formula & symmetry & system & functional & remark & result & observed \\
\hline
GaAlBi2 & I-42d & (101) surface & r2SCAN+rVV10 & - & surface energy γ 0.6 J/m2 & - \\
(001) orthorhombic YNiAg surface & Cmcm, No. 63 & spin-unpolarized & r²SCAN & - & work function Φ 3.9 eV & - \\
trigonal GaAlN₂ & P3m1, No. 156 & - & HSE06, on the structure from r2SCAN & - & ion-clamped dielectric constant from the HSE06 hybrid functional 4.61 & Al0.5Ga0.5N (alloy, P63mc): electronic permittivity 4.4 (film, in the basal plane, infrared ellipsometry) \\
hexagonal CeRu₃B₂ & P6/mmm, No. 191 & - & RPBE & - & N adsorption energy (RPBE) -1.06 eV & - \\
sphalerite-type cadmium selenide & - & - & an optimally tuned hybrid (PBE-based) & - & tuned SR EXX fraction 31.9 %; WF spread Ω for the orbital used to tune the hybrid 2.90 Å² & - \\
tetragonal BiNiO₄ & I4₁md, No. 109 & - & r²SCAN & - & bulk modulus B 151 GPa & - \\
triclinic Zr₇O₈N₄ & P1, No. 1 & S interstitial (Sᵢ) & r²SCAN & with the framework broken & binding energy of an extra sulfur atom to the host lattice -3.02 eV & - \\
rhombohedral Na₂Mg₃Br₈ & R3̄m, No. 166 & - & r²SCAN & - & ΔHf -1.7 eV per atom & - \\